{"formula": "Ti2Sn3S5Se5", "sg": "#156", "case": "(0001) plane strained biaxially by +3%", "xc": "PBE+D3(BJ)", "unit-cell edge length a [Å]": 3.753, "lattice constant c [Å]": 28.48, "ρ [g cm⁻³]": 4.813, "mean NN distance [Å]": 2.603, "shortest center-to-vertex distance in the S coordination polyhedron [Å]": 2.467, "first-shell S bond distance (max.) [Å]": 2.613}
{"formula": "Hf2Zr3N5", "sg": "#139", "xc": "GGA-PBEsol", "average volume per atom [Å³/atom]": 11.6}
{"formula": "CrCoBr4", "sg": "Cmmm", "case": "at 2 GPa", "xc": "GGA-PBEsol", "total magnetic moment per atom [μB/atom]": 0.17}
{"formula": "Zn4SiS6", "sg": "#9", "xc": "AM05", "average volume per atom [Å³/atom]": 19.5}
{"formula": "SnGe3Te4", "sg": "#8", "xc": "LDA", "formation energy from the elements [eV/atom]": -0.15}
{"formula": "cubic Na3SbSe4", "sg": "#217", "case": "(001) plane strained biaxially by -1%", "xc": "HSE03", "computed E_gap [eV]": 1.57}
{"formula": "As4SeO", "sg": "#7", "case": "at 1 GPa", "xc": "rev-vdW-DF2", "density of states within about 0.4 eV of the Fermi energy [states/eV per atom]": 0.332}
{"formula": "rock salt PbSe", "sg": "#225", "case": "(001) plane strained biaxially by +1.6%", "xc": "PET-OMat-S (machine-learned potential)", "strain energy per atom [meV/atom]": 5.272, "half-trace of the in-plane stress tensor (compression negative) [GPa]": 1.713}
{"formula": "PbGeBr6", "sg": "#149", "xc": "rev-vdW-DF2", "computed E_gap [eV]": 0.76}
{"formula": "PbAl2SnO6", "sg": "#123", "xc": "MACE-MPA-0 (machine-learned potential)", "stiffness matrix element C44 [GPa]": 47.89, "Voigt-Reuss-Hill Poisson ratio ν_VRH": 0.362, "polycrystalline longitudinal elastic wave velocity v_l [km/s]": 5.724, "isotropic aggregate V_S [km/s]": 2.665, "elastic-constant Debye temperature T_D [K]": 401.5}
{"formula": "MnFe2Ni3", "sg": "#47", "case": "(100) plane strained biaxially by +0.75%", "xc": "GGA-PBEsol", "total magnetic moment per atom [μB/atom]": 1.39}
{"formula": "GeSiCSn", "sg": "#156", "xc": "SevenNet-0 (machine-learned potential)", "remark": "doubtful: it relaxed to a cell whose proportions differ from the given one's by over 8%", "average volume per atom [Å³/atom]": 18.4}
{"formula": "Li2TaNbO6", "sg": "#146", "xc": "GGA-PBEsol", "computed E_gap [eV]": 3.49}
{"formula": "SnHfSi2O8", "sg": "Imm2", "case": "on the lattice of SnGeSi2O8", "xc": "r²SCAN", "computed minimum vertical band gap [eV]": 4.517}
{"formula": "TiWSi4", "sg": "#38", "xc": "vdW-DF-cx", "average volume per atom [Å³/atom]": 14.1}
{"formula": "InGaAlSb3", "sg": "#8", "xc": "PBEsol+D3(BJ)", "remark": "doubtful: it includes the strain energy of another functional's geometry", "formation energy from the elements [eV/atom]": -0.02}
{"formula": "ScTaO4", "sg": "#4", "xc": "SevenNet-0+D3(BJ) (machine-learned potential)", "incompressibility [GPa]": 179}
{"formula": "alpha-Si3N4", "sg": "P31c", "case": "+2.4% uniaxial strain along [11-20]", "xc": "PBE0@PBE", "computed minimum vertical band gap [eV]": 6.598, "experimental value": "unstrained Si3N4 (P31c): optical gap 5.6 eV (powder, diffuse reflectance edge)"}
{"formula": "NbRu3O8", "sg": "#65", "xc": "GGA-PBE", "unit-cell edge length a [Å]": 6.684, "unit-cell parameter b [Å]": 6.785, "lattice constant c [Å]": 5.821, "ρ [g cm⁻³]": 6.593, "mean NN distance [Å]": 1.969}
{"formula": "Ga2Al2P3As", "sg": "#6", "case": "(100) plane strained biaxially by +3.6%", "xc": "GGA-PBEsol", "remark": "without LO-TO splitting", "top zone-centre optical mode [cm⁻¹]": 401}
{"formula": "MoReS4", "case": "sheet, -0.8% biaxial strain in its plane", "xc": "GGA-PBE", "density of states within about 0.2 eV of the Fermi energy [states/eV per atom]": 0.519, "strain energy per atom [meV/atom]": 1.103, "mean in-plane 2D stress (positive = tensile) [N/m]": -0.878}
{"formula": "Ti3SiO8", "sg": "#12", "case": "biaxially strained by +2% in the (001) plane, cell otherwise fixed", "xc": "GGA-PBEsol", "remark": "doubtful", "strain energy per atom [meV/atom]": 12.73}
{"formula": "Ge8SSe7", "sg": "Cm", "case": "+2.4% biaxial strain in the (001) plane, other dimensions held", "xc": "HSE06@PBE", "computed E_gap [eV]": 1.53}
{"formula": "NaCrSe2", "sg": "C2/m", "case": "at 1 GPa", "xc": "GGA-PBE", "remark": "not the ground state", "m_e* [m_e]": 0.50}